Computed values

hexagonal Li8SiO6 (octalithium silicate) [P63cm] by rigid-ion Morse (force field) => V/N 9.3 A^3/atom; vs experiment: volume 9.03 Å³/atom (diffraction)
tetragonal platinous sulfide, (001) in-plane biaxial strain of +1% by GGA-PBEsol => lowest ω_opt(Γ) (< 0 if imaginary) 107.1 1/cm
monoclinic magnesium cadmium zinc oxide Mg3CdZn2O6 [Cm], (001) in-plane biaxial strain of +1.2% by GGA-PBEsol => calculated E_g 1.52 eV
monoclinic In5P2AsN2 [Cm] by PET-OMAD-S (machine-learned potential) => ΔE_f -0.02 eV/atom
rhombohedral PbTiO3 (lead(II) titanate) [R3m], +2% axial strain along [0001] at fixed cross-section by GGA-PBEsol => calculated minimum direct band gap 2.381 eV
orthorhombic Mn-Ir-Pt compound Mn3Ir2Pt3 [Ibam] by GGA-PBE => unit-cell edge length a 5.409 Å, lattice parameter b 10.83 Å, c lattice constant 7.821 Å
A15 niobium-three-tin by GGA-PBEsol => density of states within about 0.2 eV of the Fermi energy 1.453 states/eV per atom
trigonal TaNbCN [P3m1], at 5 GPa by PW91 => density of states within about 0.2 eV of the Fermi energy 0.403 states/eV per atom, mean magnitude of the group velocity on the Fermi surface 4.507 10⁵ m/s
rhombohedral chromium molybdenum nitride CrMoN2 [R-3m] by r²SCAN (remark: not the ground state) => density of states within about 0.2 eV of the Fermi energy 0.429 states/eV per atom, mean magnitude of the group velocity on the Fermi surface 4.799 10⁵ m/s, spin polarisation of the electronic states near the Fermi level 29.87 %, largest local magnetic moment (spin contribution) 2.774 Bohr magnetons
rhombohedral CuSbSe2 (copper antimony diselenide) [R3m] by SevenNet-0 (machine-learned potential) (remark: without LO-TO splitting) => highest phonon wavenumber at q = 0 (without LO–TO splitting) 189 1/cm; vs experiment: CuSbSe2 (Pnma): highest zone-centre phonon 223.1 cm⁻¹ (film, far-infrared FTIR)
NbTi2O6 [P-3m1] by MACE-MPA-0 (machine-learned potential) => ΔE_f -2.78 eV/atom
trigonal MoSiC2 [P3m1] by PET-MAD-S 1.6 (machine-learned potential) => V/N 11.5 A^3/atom
cubic cesium molybdenum fluoride CsMoF3 [Pm-3m] by LDA => net magnetization 0.40 μB per atom
Al2SeS [P-6m2] by PBE+D3(BJ) => hole conductivity effective mass (directional harmonic mean) 0.506 m_e
Na [I4/mmm] by r2SCAN+SOC => density of states within about 0.2 eV of the Fermi energy 0.442 states/eV per atom, mean magnitude of the group velocity on the Fermi surface 11.16 10⁵ m/s, G_VRH 2.80 GPa, Hill-averaged Young's modulus 7.48 GPa, elastic stiffness constant C11 8.54 GPa, elastic stiffness constant C12 7.39 GPa; vs experiment: Na (bcc, Im-3m): shear modulus 2.53 GPa (298 K), Young's modulus 6.8 GPa (298 K)
monoclinic ordered Mg0.25Cd0.75S0.5Se0.5 [Cm], (001) in-plane biaxial strain of -2% by GGA-PBEsol => hole conductivity effective mass (directional harmonic mean) 0.268 m_e, strain energy 4.263 meV per atom, average in-plane stress (tensile positive) -1.231 GPa
defect chalcopyrite cadmium indium selenide by GGA-PBE => crystallographic density D_x 5.134 g/cc, average nearest-neighbor distance 2.647 Å, unit-cell edge length a 6.007 Å, c lattice constant 11.80 Å, average distance from the Cd site to its 4 nearest neighbors 2.696 Å; vs experiment: density 5.54 g/cm³ (β), a = 5.81, c = 11.62 Å (β)
Ce3Sn [Pm-3m] by LDA => crystallographic density D_x 9.020 g/cc, average nearest-neighbor distance 3.274 Å, unit-cell edge length a 4.630 Å, average distance from the Sn site to its 12 nearest neighbors 3.274 Å
ordered Hf0.5Zr0.5Se2, isolated sheet by GGA-PBE => ionisation energy 5.57 eV
chalcopyrite magnesium silicon diphosphide [I-42d], -0.8% [001] uniaxial strain by GGA-PBEsol => V/N 20.7 A^3/atom; vs experiment: unstrained MgSiP2 (I-42d): volume 20.65 Å³/atom (diffraction)
BiInSb4Te9, isolated sheet, both in-plane lattice constants changed by +1.6% by GGA-PBE => CBM effective mass 0.57 m_e
orthorhombic CdHgPCl [Pmm2], (010) in-plane biaxial strain of +2.4% by MACE-MPA-0 (machine-learned potential) => lowest ω_opt(Γ) (< 0 if imaginary) 45.32 1/cm
tetragonal In3PAs2 [I-4m2] by GGA-PBE => V/N 28.5 A^3/atom
cubic Li-Pd-Ga compound Li2PdGa [F-43m] by MS2 => V/N 13.7 A^3/atom
Ba2Pd4PSi3 [P4mm] by PET-OMat-S (machine-learned potential) => G_VRH 41.98 GPa, Hill-averaged Young's modulus 106.5 GPa, elastic stiffness constant C11 135.5 GPa, elastic stiffness constant C12 43.94 GPa, elastic stiffness constant C13 55.07 GPa, elastic stiffness constant C33 111.8 GPa
Pt2IrNiGe4 [Pm], at 1.5 GPa by PW91 => density of states within about 0.2 eV of the Fermi energy 0.322 states/eV per atom
cubic Ac-Zn-Sn compound Ac2ZnSn [Fm-3m] by LDA => V/N 29.9 A^3/atom
rhombohedral scandium indium gallium oxide ScIn2GaO6 [R3], (0001) in-plane biaxial strain of -3.6% by HSE => calculated minimum direct band gap 4.069 eV
rhombohedral Nb-W-Al compound NbWAl10 [R-3], +2% [0001] uniaxial strain by r²SCAN => unit-cell edge length a 4.924 Å, c lattice constant 26.88 Å, crystallographic density D_x 4.824 g/cc, average nearest-neighbor distance 2.737 Å, shortest Al–neighbor distance in the first coordination shell 2.726 Å, d_max from Al to its first coordination shell 2.890 Å
InN (indium mononitride), +1.5% equibiaxial strain in (0001), other strain components zero by MACE-MPA-0 (machine-learned potential) => lowest ω_opt(Γ) (< 0 if imaginary) 92.83 1/cm
orthorhombic ordered Mg0.2Cd0.2Hg0.6Se [Imm2] by PET-OMat-S (machine-learned potential) => bulk modulus K 43 GPa
tetragonal Ba3MgP2O [P4/mmm] by GGA-PBE (remark: without LO-TO splitting) => highest phonon wavenumber at q = 0 (without LO–TO splitting) 472 1/cm